## CaZrCo4Si4 (space group C2/m), (010) surface, 7.6 Å film
r2SCAN results
workfunction: 4.28 eV

## Sn2ZrPtS4Se4, sheet
r2SCAN+rVV10 results
electron affinity: 5.41 eV

## CaGa2, (10-10) film, about 8 Å thick, with In for the outermost Ga
PBEsol+D3(BJ) results
workfunction: 4.35 eV

## L11 NiCu (space group R-3m)
optB86b-vdW results
net spin moment: 0.06 μ_B/atom

## 3R-MoSe₂, nanosheet, 2 monolayers
PBE+D3(BJ) results
remark: doubtful
ionisation energy: 5.05 eV

## Cr2Se3 (space group R-3), neutral Cr vacancy (site 3 of 3), 30-atom cell
r2SCAN results
density of states N(E) averaged over approximately EF ± 0.4 eV: 0.296 states/eV per atom
spin polarisation of the electronic states near the Fermi level: 2.81 %
total magnetic moment per cell: 0.741 Bohr magnetons
largest single-site spin moment (m_max): 2.998 Bohr magnetons

## monoclinic Cu₂GaAlO₄ (space group C2/m, monoclinic), neutral V_Al defect, +2.4% biaxial (101̄0) strain, 32-atom supercell, elemental reference states
PBEsol results
formation enthalpy: 9.51 eV

## orthorhombic Mg₃ZnO₄ (space group Pmm2, orthorhombic), in-plane biaxial strain of +0.75%, (010) orientation ({0001} in the parent hexagonal cell)
MS2 results
computed maximum bandgap in the neighbourhood of the Fermi energy: 1.882 eV
computed HOMO-LUMO gap: 1.882 eV

## rock-salt RbBr (space group Fm3̄m, cubic), (110) surface, 9.7 Å thick film
PBEsol results
γ_surf: 0.21 J/m^2

## wurtzite GaN, neutral V_N defect, 36-atom host supercell, Ga-rich regime
SevenNet-l3i5+D3(BJ) (machine-learned potential) results
formation enthalpy: 3.70 eV

## Ga3Al3As5P (space group Cm)
PBEsol results
formation energy per atom: -0.38 eV/atom

## cubic BSb, (110) surface, 7.4 Å thick film
RPBE results
ionisation energy: 4.64 eV

## zinc-blende InSb (space group F-43m)
PET-OMAD-S (machine-learned potential) results
V/N: 34.6 Å³ per atom
experiment: volume = 34.12 Å³/atom (diffraction)

## monoclinic Ga₂AlPAs₂ (space group C2, monoclinic)
PBEsol results
computed Eg: 1.21 eV

## FeCl2 (space group P42/mnm), (100) surface, 5.9 Å film
PBE results
remark: not the ground state
workfunction: 5.54 eV

## ScAlN2 (space group P3m1), neutral N interstitial, 36-atom cell
B3LYP results
remark: doubtful
computed maximum bandgap in the neighbourhood of the Fermi energy: 2.137 eV